Calculations on Al4B10Cr in P6/mmm with PBE yield a lattice parameter along the a axis of 2.994 angstrom and a lattice parameter c of 16.21 angstrom.
Calculations on KScTi2O6 in I-42m (at 12 GPa) with HSE03 yield a theoretical band gap of 3.44 eV.
With PET-OMAD-S (machine-learned potential), we obtain for simple cubic tin (at 1 GPa) an incompressibility of 50 GPa. Experiment gives Sn (tetragonal, I41/amd) at ambient pressure a bulk modulus of 55.4 GPa (298 K).
Calculations on AlN3Sc2 in C2/m with PBEsol yield a V/N of 10.3 Å^3/atom.
Calculations on a nanosheet of cupric fluoride with r2SCAN yield a maximum atom-resolved spin moment of 0.755 μB.
With r2SCAN, we obtain for CuNb2 in P4/mmm (fixed Ga2Cu cell) an electronic DOS in a window of about ±0.2 eV centered on the Fermi energy of 0.610 states/eV per atom and a mean carrier speed at the Fermi energy of 5.007 10⁵ m/s.
With PET-MAD-S 1.6 (machine-learned potential), we obtain for GaIn3Te4 in Cmmm an incompressibility of 38 GPa.
Calculations on Ba2MnReSb4 in I-4m2 (+1.5% [110] uniaxial strain) with PBE yield a net magnetization of 0.33 μB/atom.
With PW91, we obtain for CoCu in P-6m2 an electronic DOS in a window of about ±0.2 eV centered on the Fermi energy of 0.966 states/eV per atom, a mean carrier speed at the Fermi energy of 3.306 10⁵ m/s, a spin polarization near E_F of -65.16 % and a maximum atom-resolved spin moment of 1.687 μB.
Calculations on cubic rhenium trioxide in Pm-3m ((110)-plane biaxial strain: +0.5%) with PET-OMat-S (machine-learned potential) yield a V/N of 13.7 Å^3/atom. Measurements on unstrained ReO3 (Pm-3m) find a volume of 13.02 Å³/atom (diffraction).
Calculations on AuCuSn8 in C222 with SevenNet-l3i5 (machine-learned potential) yield a V/N of 25.5 Å^3/atom.
With PET-OMAD-S (machine-learned potential), we obtain for N5Ti4Zr in Immm (under biaxial strain of +2% in the (001) plane, other dimensions fixed) an E(ε) − E(0) of 13.99 meV atom⁻¹ and a mean in-plane stress (negative in compression) of 10.97 GPa.
With PBE, we obtain for C2Ge3Si3Sn2 in R3m a formation energy per atom of 0.52 eV per atom.
Calculations on IrAg in Cmmm (on the lattice of CoAg) with PBEsol yield a mean nearest-neighbour distance of 2.609 angstrom and an average Ir-site bond length (10 nearest neighbors) of 2.662 angstrom.
Calculations on monoclinic lithium metavanadate (+3% axial strain along [001] at fixed cross-section) with PET-MAD-S 1.6 (machine-learned potential) yield an E(ε) − E(0) of 3.398 meV atom⁻¹ and an axial stress under uniaxial loading (tensile positive) of 3.129 GPa.
With optB88-vdW, we obtain for MoWS4 in P-6m2 (-1% biaxial strain in the (0001) plane) a theoretical direct gap E_g,dir of 1.560 eV. Measurements on unstrained Mo0.5W0.5S2 (alloy, 2H, P63/mmc) find a smallest direct gap of 1.94 eV (80 K, reflectance spectroscopy).
With PET-MAD-S 1.6 (machine-learned potential), we obtain for CuGa8Y2 in P4/mmm (-0.5% [100] uniaxial strain) a V/N of 18.4 Å^3/atom.
Calculations on N2TaTi in P-6m2 with PBE yield a V/N of 10.4 Å^3/atom.
Calculations on MnSeTe in P21/c (+2.4% [001] uniaxial strain) with PBEsol yield a net magnetization of 0.34 μB/atom.
Calculations on AsGaPb2Y2 in Amm2 with PBE yield a formation energy per atom of -0.51 eV per atom.
Calculations on Mg2SSe in P3m1 (at 4 GPa) with PBEsol yield a theoretical direct gap E_g,dir of 3.065 eV.
With optB88-vdW, we obtain for TiVS2Se2 in P3m1 a net magnetization of 0.14 μB/atom.
With PBE, we obtain for AlCu3Ni in R3m a directionally averaged resistivity–mean free path product of 8.813 10⁻¹⁶ Ω m², a basal-plane ρλ of 7.781 10⁻¹⁶ Ω m² and a ρ × λ parallel to the c axis of 11.99 10⁻¹⁶ Ω m².
With PET-MAD-S 1.6 (machine-learned potential), we obtain for PbCd2F6 in I4/mmm (+1.5% biaxial strain in the (001) plane) an E(ε) − E(0) of 3.223 meV atom⁻¹ and a mean in-plane stress (negative in compression) of 2.373 GPa.
Calculations on Sc4In3N7 in Cm with PET-OMat-S (machine-learned potential) yield a formation energy per atom of -0.97 eV per atom.
Calculations on Br3F3La2 in P-6 with PBEsol yield a formation energy per atom of -3.11 eV per atom.
Calculations on CoAg2Cu in Pmm2 (at 3 GPa) with LDA yield a theoretical band gap of 0.00 eV.
With PBE, we obtain for Co3S2Sn2 in R-3m (spins antiparallel between neighbouring (0001) planes) a net magnetization of 0.00 μB/atom. Experiment gives Co3S2Sn2 (shandite, R-3m) a saturation moment per atom of 0.12 μB (single crystal, 5 K, VSM hysteresis loop with fit).
Calculations on SnO2 in P-3m1 with HSE06@PBE yield a theoretical band gap of 3.31 eV. As measured, SnO2 (phase not stated) has a band gap of 3.5 eV (before swift heavy ion irradiation).
Calculations on VSn2S6 in P-3m1 with PBE+D3(BJ) (remark: without LO-TO splitting) yield an ω_max(Γ) of 372 cm^-1.
Calculations on MgZnCu in Imma with PBEsol (remark: doubtful: it includes the strain energy of another functional's geometry) yield a formation energy per atom of -0.20 eV per atom.
With r2SCAN, we obtain for TaCu in P4/mmm an incompressibility of 189 GPa.